First-principles data

Cu2ScAlS3Se (P1, triclinic) was studied in PBEsol0+SOC, where its computed band gap Eg equals 3.35 eV.
ZnIn2SiO6 (R3, rhombohedral) was studied in B3LYP, where its computed band gap Eg equals 3.99 eV.
K3GeSe3 (C2/m, monoclinic) (under biaxial strain of -2.4% in the (010) plane) was studied in GW (G0W0@r²SCAN), where its computed band gap Eg equals 3.74 eV.
Within r²SCAN, hexagonal La2O3 (P-3m1) (+1.5% uniaxial strain along [11-20]) is found to have a min. optical phonon freq. at Γ (imag. as negative) of 101.8 1/cm, an average ε∞ of 4.452 and a long-wavelength index of refraction (isotropic average) of 2.110. When unstrained La2O3 (P-3m1) is measured, the electronic permittivity is 4 (from refractive index squared) and the refractive index is 2.
Within optB88-vdW, the gold tungsten sulfide Au2WS4 (I-42m, tetragonal) is found to have a hole effective mass mh* harmonically averaged over directions of 0.634 mₑ.
ordered In0.25Al0.75Bi (Cm, monoclinic) was studied in r²SCAN+D4, where its average volume per atom equals 33.6 Å^3/atom.
rock-salt SnTe (under biaxial strain of +2% in the (111) plane) was studied in LDA, where its average volume per atom equals 31.1 Å^3/atom. Measurements on unstrained SnTe (Fm-3m) find a volume of 31.11 Å³/atom (diffraction).
Within optB88-vdW, the titanium cobalt germanide TiCo4Ge3 (I4/mmm, tetragonal) is found to have an electronic density of states near the Fermi level (within about 0.2 eV) of 0.931 states/eV per atom, a spin polarisation of the electronic states near the Fermi level of -47.59 % and a maximum local spin moment of 0.646 Bohr magnetons.
Within r²SCAN, the tin nitride Sn4N (Cmmm, orthorhombic) is found to have a formation energy of 0.49 eV/atom.
Within WC, the barium lanthanum gold oxide BaLaAuO4 (I4mm, tetragonal) (lattice parameters set to BaLaCuO4 values) is found to have an electronic density of states near the Fermi level (within about 0.2 eV) of 0.320 states/eV per atom.
the rubidium indium oxide RbInO2 (R-3m, rhombohedral) was studied in PBEsol+D3, where its average volume per atom equals 15.2 Å^3/atom.
Within PBEsol, Zr2MoCN (C2, monoclinic) is found to have a min. optical phonon freq. at Γ (imag. as negative) of 131.9 1/cm, a λep of 0.387 and a conduction-electron mean free path at 300 K of 3.973 nm.